formula	space group	case	theory	result	experiment
MgTiNi2Bi2	R3m	under biaxial strain of +2% in the (0001) plane	PBEsol	lattice parameter along the a axis 4.378 angstrom; length of lattice vector c 20.85 angstrom; calculated density 8.745 g cm⁻³; avg. NN distance r_NN 2.565 angstrom; shortest Mg nearest-neighbour distance 2.705 angstrom; longest Mg bond length in the first coordination shell 3.086 angstrom	-
Sr2Fe2OS2F2	I4/mmm	FM	PBE	lattice parameter along the a axis 4.029 angstrom; length of lattice vector c 18.27 angstrom; calculated density 4.536 g cm⁻³; avg. NN distance r_NN 2.359 angstrom	Sr2Fe2OS2F2 (tetragonal layered oxychalcogenide, I4/mmm): a = 4.036, c = 17.991 Å (300 K, neutron powder diffraction)
GeSiAs2Cl2	C2	under biaxial strain of +2.25% in the (001) plane	PBE+D3(BJ)	lattice parameter along the a axis 7.992 angstrom; b-axis lattice constant 11.29 angstrom; length of lattice vector c 5.152 angstrom; calculated density 2.964 g cm⁻³; avg. NN distance r_NN 2.180 angstrom; shortest Cl nearest-neighbour distance 2.093 angstrom	-
Th2Zn	I4/mcm	-	r2SCAN	lattice parameter along the a axis 7.656 angstrom; length of lattice vector c 5.509 angstrom; calculated density 10.89 g cm⁻³; avg. NN distance r_NN 3.049 angstrom	a = 7.6 Å
TiNi2Al3	P-3m1	-	PBE	lattice parameter along the a axis 2.786 angstrom; length of lattice vector c 12.51 angstrom; calculated density 4.863 g cm⁻³; avg. NN distance r_NN 2.558 angstrom	-
Ag6TeSe5	P3m1	-0.75% uniaxial strain along [0001]	PBEsol	lattice parameter along the a axis 4.306 angstrom; length of lattice vector c 18.54 angstrom; calculated density 6.524 g cm⁻³; avg. NN distance r_NN 2.534 angstrom; shortest Ag nearest-neighbour distance 2.549 angstrom; longest Ag bond length in the first coordination shell 2.702 angstrom	-
ordered Ge0.25Si0.75C	Cm	-	PBE	lattice parameter along the a axis 9.886 angstrom; b-axis lattice constant 2.863 angstrom; length of lattice vector c 6.682 angstrom; calculated density 3.743 g cm⁻³; avg. NN distance r_NN 1.804 angstrom; angle between the a and c axes of the conventional cell 106.0 degrees	-
ordered Hf0.75Ti0.25N	Pm-3m	ε_[111] = +0.5%, uniaxial	r2SCAN	lattice parameter along the a axis 4.463 angstrom; calculated density 11.95 g cm⁻³; avg. NN distance r_NN 2.231 angstrom; shortest Ti nearest-neighbour distance 2.231 angstrom; longest Ti bond length in the first coordination shell 2.231 angstrom; ⟨ε_⊥⟩ -0.150 %	-
AlIn	P4/mmm	-	PBE	lattice parameter along the a axis 3.218 angstrom; length of lattice vector c 4.271 angstrom; calculated density 5.323 g cm⁻³; avg. NN distance r_NN 3.121 angstrom; shortest distance between indium and a neighbouring atom 3.121 angstrom	-
Si3GeSn2	Imm2	-	r2SCAN	lattice parameter along the a axis 4.099 angstrom; b-axis lattice constant 4.129 angstrom; length of lattice vector c 17.69 angstrom; calculated density 4.374 g cm⁻³; avg. NN distance r_NN 2.481 angstrom; shortest Sn nearest-neighbour distance 2.572 angstrom	-
InLiO	P4222	under an applied pressure of 8 GPa	PBE	lattice parameter along the a axis 6.101 angstrom; length of lattice vector c 4.899 angstrom; calculated density 5.019 g cm⁻³; avg. NN distance r_NN 1.898 angstrom; shortest In nearest-neighbour distance 2.220 angstrom; longest In bond length in the first coordination shell 2.220 angstrom	-
WReS4	Cm	under biaxial strain of +3% in the (100) plane	r2SCAN+D3(BJ)	lattice parameter along the a axis 12.18 angstrom; b-axis lattice constant 3.258 angstrom; length of lattice vector c 5.666 angstrom; calculated density 7.457 g cm⁻³; avg. NN distance r_NN 2.393 angstrom; shortest W nearest-neighbour distance 2.405 angstrom	-
Pb2TiSnO6	I4/m	under biaxial strain of -0.5% in the (110) plane	LDA	lattice parameter along the a axis 5.567 angstrom; length of lattice vector c 7.973 angstrom; calculated density 9.101 g cm⁻³; avg. NN distance r_NN 2.079 angstrom; shortest O nearest-neighbour distance 1.934 angstrom; longest O bond length in the first coordination shell 2.052 angstrom	-
Fe5Au4Ag	Imma	-	PBE	lattice parameter along the a axis 3.928 angstrom; b-axis lattice constant 3.944 angstrom; length of lattice vector c 39.05 angstrom	-
VSnS4	P-3m1	+0.5% uniaxial strain along [1-100]	PBE+D3(BJ)	lattice parameter along the a axis 3.488 angstrom; length of lattice vector c 11.22 angstrom; calculated density 4.196 g cm⁻³; avg. NN distance r_NN 2.471 angstrom; shortest V nearest-neighbour distance 2.411 angstrom; longest V bond length in the first coordination shell 2.417 angstrom	-
Ba2RuTaO6	P4/mmm	-	PBE	lattice parameter along the a axis 4.095 angstrom; length of lattice vector c 8.137 angstrom; calculated density 7.941 g cm⁻³; avg. NN distance r_NN 2.169 angstrom; shortest Ru nearest-neighbour distance 2.048 angstrom; longest Ru bond length in the first coordination shell 2.096 angstrom	-